[DFT (r2SCAN)] hexagonal La2O3 (space group P-3m1): modulus of rigidity = 42.7 GPa, modulus of elasticity in tension = 115 GPa, Poisson ratio (ν) = 0.34, D_calc = 6.58 g/cc, incompressibility K = 116 GPa, universal anisotropy index (5G_V/GR + KV/KR − 6) = 2.7 [experiment: density = 6.51 g/cm³ (approximate), bulk modulus = 113 GPa (powder, high-pressure equation of state)]
[DFT (r2SCAN)] Heusler TmAg2In: modulus of rigidity = 27.9 GPa, modulus of elasticity in tension = 75.8 GPa, Poisson ratio (ν) = 0.36, D_calc = 10.2 g/cc, incompressibility K = 90.5 GPa, universal anisotropy index (5G_V/GR + KV/KR − 6) = 3.7
[DFT (r2SCAN)] Y2RuRh3Si4 (space group P-4m2): modulus of rigidity = 97.9 GPa, modulus of elasticity in tension = 245 GPa, Poisson ratio (ν) = 0.25, D_calc = 7.11 g/cc, incompressibility K = 164 GPa, universal anisotropy index (5G_V/GR + KV/KR − 6) = 0.15
[r2SCAN+rVV10] IrPCl2 (space group P3m1): modulus of rigidity = 21.0 GPa, modulus of elasticity in tension = 54.5 GPa, Poisson ratio (ν) = 0.30, D_calc = 6.09 g/cc, incompressibility K = 37.1 GPa, universal anisotropy index (5G_V/GR + KV/KR − 6) = 5.9
[DFT (r2SCAN)] Sc5ZrCu4 (space group P4/mmm): modulus of rigidity = 43.8 GPa, modulus of elasticity in tension = 112 GPa, Poisson ratio (ν) = 0.28, D_calc = 5.17 g/cc, incompressibility K = 86.6 GPa, universal anisotropy index (5G_V/GR + KV/KR − 6) = 0.07
[r2SCAN+rVV10] Ag2MnGeTe4 (space group Pmn21): modulus of rigidity = 13.0 GPa, modulus of elasticity in tension = 35.4 GPa, Poisson ratio (ν) = 0.37, D_calc = 5.77 g/cc, incompressibility K = 44.2 GPa, universal anisotropy index (5G_V/GR + KV/KR − 6) = 0.31
[DFT (r2SCAN)] Ca3AgGa2 (space group P4/mmm): modulus of rigidity = 26.1 GPa, modulus of elasticity in tension = 64.9 GPa, Poisson ratio (ν) = 0.24, D_calc = 4.15 g/cc, incompressibility K = 41.7 GPa, universal anisotropy index (5G_V/GR + KV/KR − 6) = 0.77
[DFT (r2SCAN)] Hf2ZrN2 (space group R-3m): modulus of rigidity = 143 GPa, modulus of elasticity in tension = 352 GPa, Poisson ratio (ν) = 0.23, D_calc = 11.2 g/cc, incompressibility K = 216 GPa, universal anisotropy index (5G_V/GR + KV/KR − 6) = 0.18
[DFT (r2SCAN)] La6Sn3O2 (space group I4/mmm): modulus of rigidity = 31.6 GPa, modulus of elasticity in tension = 81.0 GPa, Poisson ratio (ν) = 0.28, D_calc = 6.30 g/cc, incompressibility K = 61.9 GPa, universal anisotropy index (5G_V/GR + KV/KR − 6) = 0.14
[DFT (r2SCAN)] HfNiCu (space group Cmcm): modulus of rigidity = 67.8 GPa, modulus of elasticity in tension = 179 GPa, Poisson ratio (ν) = 0.32, D_calc = 11.6 g/cc, incompressibility K = 169 GPa, universal anisotropy index (5G_V/GR + KV/KR − 6) = 0.34
[DFT (r2SCAN)] TiVMn (space group Imma): modulus of rigidity = 71.5 GPa, modulus of elasticity in tension = 176 GPa, Poisson ratio (ν) = 0.23, D_calc = 5.92 g/cc, incompressibility K = 109 GPa, universal anisotropy index (5G_V/GR + KV/KR − 6) = 0.18
[DFT (r2SCAN)] ordered Ta2.5Nb0.5Ir (space group P-4m2): modulus of rigidity = 132 GPa, modulus of elasticity in tension = 338 GPa, Poisson ratio (ν) = 0.28, D_calc = 16.9 g/cc, incompressibility K = 256 GPa, universal anisotropy index (5G_V/GR + KV/KR − 6) = 0.50
[DFT (r2SCAN)] Er(SeO3)F (space group P21/c): modulus of rigidity = 49.7 GPa, modulus of elasticity in tension = 122 GPa, Poisson ratio (ν) = 0.23, D_calc = 6.62 g/cc, incompressibility K = 71.0 GPa, universal anisotropy index (5G_V/GR + KV/KR − 6) = 0.64
[DFT (r2SCAN)] Cr2Al (space group I4/mmm): modulus of rigidity = 119 GPa, modulus of elasticity in tension = 268 GPa, Poisson ratio (ν) = 0.12, D_calc = 5.42 g/cc, incompressibility K = 118 GPa, universal anisotropy index (5G_V/GR + KV/KR − 6) = 0.31 [experiment: density = 5.633 g/cm³ (X-ray)]
[r2SCAN+rVV10] TiTaBi (space group P4/nmm): modulus of rigidity = 25.9 GPa, modulus of elasticity in tension = 68.3 GPa, Poisson ratio (ν) = 0.32, D_calc = 11 g/cc, incompressibility K = 58.1 GPa, universal anisotropy index (5G_V/GR + KV/KR − 6) = 1.3
[DFT (r2SCAN)] Sr3MgGe2O8 (space group C2/c): modulus of rigidity = 54.7 GPa, modulus of elasticity in tension = 138 GPa, Poisson ratio (ν) = 0.26, D_calc = 4.91 g/cc, incompressibility K = 95.9 GPa, universal anisotropy index (5G_V/GR + KV/KR − 6) = 0.42